Simulation summary

Pd3Cd3Sb2 (space group Pm) (+2% biaxial strain in the (010) plane) was studied in DFT (PBEsol), where its lattice constant a equals 5.531 Å, its lattice constant b equals 4.356 Å, its lattice constant c equals 6.723 Å, its density equals 9.601 g/cm³, its mean distance to the nearest neighbour equals 2.740 Å and its shortest distance from Sb to its first shell of neighbours equals 2.673 Å.
In the lab, Sc2O3 (cubic, Ia-3) shows a formation enthalpy of -1909 kJ/mol, or -3.957 eV/atom. scandium oxide (space group Fdd2) was studied in DFT (PBE) (remark: doubtful: it includes the strain energy of another functional's geometry), where its formation energy equals -3.4 eV/atom.
Within DFT-LDA, a 2D sheet of ZrSnS$_{4}$ (remark: doubtful: it includes the strain energy of another functional's geometry) is found to have a formation energy of -1.0 eV/atom.
AgLi$_{3}$H$_{8}$N$_{4}$ (space group I-4) (-3% isotropic strain within the (001) plane) was studied in DFT (PBEsol), where its mean electron effective mass equals 0.52 m_e.
Within DFT (PBE), SnSi$_{4}$C$_{5}$ (space group P3m1) (remark: doubtful: it includes the strain energy of another functional's geometry) is found to have a formation energy of 0.1 eV/atom.
Experiment gives InN (P63mc) a volume of 15.39 Å³/atom (diffraction). rock-salt indium nitride (space group Fm-3m) was studied in DFT (PBEsol), where its volume equals 12 Å³/atom.
InGa$_{2}$Bi$_{3}$ (space group I-4m2) was studied in DFT (PBE), where its volume equals 36 Å³/atom.
Within DFT (PBE), Cd5ZnSSe5 (space group Cm) (+2.4% uniaxial strain along [010], other dimensions held) is found to have a mean electron effective mass of 0.06 m_e.